## wurtzite cadmium selenide(10-10) slab (space group P6_3mc), 14.8 Å film
HSEsol results
calculated bandgap: 1.93 eV
observed: bulk CdSe (P63mc): band gap = 1.74 eV (300 K)

## galena (PbS) (space group Fm-3m)
r2SCAN meta-GGA results
calculated bandgap: 0.69 eV
observed: band gap = 0.41 eV (cubic, 298 K)

## SnSSe(110) slab (space group Imma), 5.3 Å film
DFT (PBEsol) results
calculated bandgap: 0.98 eV
observed: SnSSe (alloy, P-3m1): band gap = 1.59 eV (nanostructure, diffuse reflectance)

## KNaTeO3 (space group P3)
HSE06@PBE results
calculated bandgap: 4.71 eV

## TiAl2 (space group P2_1/m)
DFT (PBEsol) results
calculated bandgap: 0.00 eV

## Sb4S5Se (space group Cm), atomically thin sheet, 2 layers
GLLB-SC results
calculated bandgap: 0.80 eV

## antimony tribromide (SbBr3) (space group C2/m), atomically thin sheet, 1 layer
HSE06 hybrid DFT results
calculated bandgap: 3.19 eV

## InAu2Bi (space group P-6m2)
DFT (PBE) results
calculated bandgap: 0.00 eV

## chalcopyrite InGaP2(110) slab (space group I-42d), 6.0 Å film
HSE06@PBE results
calculated bandgap: 1.18 eV
observed: bulk InGaP2 (alloy, F-43m): band gap = 1.9 eV (295 K)

## MgSnN2 (space group P3m1), (11-20) surface, 3.4 Å film
rev-vdW-DF2 results
calculated bandgap: 1.29 eV
observed: bulk MgSnN2 (alloy, Fm-3m): band gap = 2.3 eV

## GaAlN2 (space group P3m1)
r2SCAN meta-GGA results
calculated bandgap: 3.38 eV

## ScGa2AlN4 (space group P2/m)
mBJ results
calculated bandgap: 2.77 eV

## CsKPtCl3Br3 (space group R3m)
DFT (PBE) results
calculated bandgap: 1.63 eV

## AuAg (space group R-3m), (11-20) surface, 4.4 Å film
PBE+rVV10L results
calculated bandgap: 0.00 eV

## Sb2SeTe2 (space group R-3m)
HSE06 hybrid DFT results
calculated bandgap: 0.43 eV
observed: Sb2SeTe2 (alloy, R-3m): band gap = 0.42 eV (98 K, FTIR)

## M'-lutetium tantalate(010) slab (space group P2/c), 5.4 Å film
DFT (PBEsol) results
calculated bandgap: 4.60 eV

## Si5C(100) slab (space group I-4m2), 7.1 Å film, hydrogen-capped
DFT (PBEsol) results
remark: doubtful: the gap is so narrow that the bands may be crossed or inverted
calculated bandgap: 0.04 eV

## antifluorite lithium oxide(110) slab, 11.5 Å film
HSE06@PBE results
calculated bandgap: 4.85 eV
observed: bulk Li2O (Fm-3m): band gap = 8.0 eV

## lithium aluminum disulfide (LiAlS2) (space group P3m1), (11-20) surface plane, 7.5 Å film
HSE03 results
calculated bandgap: 3.51 eV

## lanthanum yttrium oxide (LaYO3) (space group P3m1)
HSE06@PBE results
calculated bandgap: 5.92 eV

## polar orthorhombic zirconia(100) slab, 10.5 Å film
HSE06@PBE results
calculated bandgap: 5.46 eV
observed: bulk ZrO2 (phase not stated): band gap = 5.8 eV (indirect)

## Mo2SeS3 (space group Cm)
HSE06@PBE results
calculated bandgap: 1.25 eV
observed: Mo2SeS3 (alloy, P63/mmc): optical gap = 1.79 eV (1 layer, photoluminescence)

## InI (space group Cmcm), (001) surface, 11.7 Å film
HSE06@PBE results
calculated bandgap: 2.32 eV

## CoBr2Cl (space group Cmcm)
HSE06 hybrid DFT results
calculated bandgap: 2.20 eV

## Sb4Se3S3 (space group P2/m), atomically thin sheet, 1 layer
HSE06 hybrid DFT results
calculated bandgap: 1.07 eV
observed: Sb4Se3S3 (alloy, Pnma): band gap = 1.33 eV (nanostructure, optical absorption)

## Ni2Cu5 (space group C2/m)
WC results
calculated bandgap: 0.00 eV

## HfNiSi4(11-20) slab (space group R-3m), 7.3 Å film
DFT (PBEsol) results
calculated bandgap: 0.00 eV

## HfZr2TiTe8 (space group P2/m)
DFT (PBE) results
calculated bandgap: 0.00 eV

## Ge2BiSb3Te2Se6 (space group Cm)
HSE06 hybrid DFT results
remark: doubtful: the step to a band edge, which was taken from another method's bands, may not hold here
calculated bandgap: 0.35 eV

## HfSnO4 (space group Cmmm), (010) surface, 13.6 Å film
HSE06@PBE results
calculated bandgap: 3.66 eV

## magnesium sulfide (MgS) (space group P6_3mc), (10-10) surface plane, 6.9 Å film
r2SCAN meta-GGA results
calculated bandgap: 3.73 eV

## zinc-blende indium nitride(110) slab, 14.1 Å film
HSE06 hybrid DFT results
calculated bandgap: 0.91 eV
observed: bulk InN (zincblende, F-43m): band gap = 0.61 eV (direct)